Simulation summary

Calculations on cubic KI (Fm-3m) (at 2 GPa) with r²SCAN yield a melting point of 1167 K. In the lab, KI (rock-salt, Fm-3m) at ambient pressure shows a melting point of 682 °C. With MACE-MPA-0 (machine-learned potential), we obtain for trigonal Cu2CdSnO4 (P-31m) a volume of 14.5 Å³/atom. With GGA-PBE, we obtain for tetragonal Ba2ZrSnO6 (P4/mmm) a mean electron effective mass of 0.30 m_e. With GFN1-xTB (tight binding), we obtain for 4H-SiC (at 15 GPa) a volume of 10.6 Å³/atom. In the lab, SiC (24-layer polytype, R3m) at ambient pressure shows a volume of 10.37 Å³/atom (diffraction).